Calculated properties

compound, space group, method, mean atomic volume [Å³ per atom], experiment
Ni3Si2O5(OH)4, P31m, r²SCAN, 9.8, -
rutile SnO2, P4_2/mnm, B3LYP, 12.4, volume 11.92 Å³/atom (diffraction)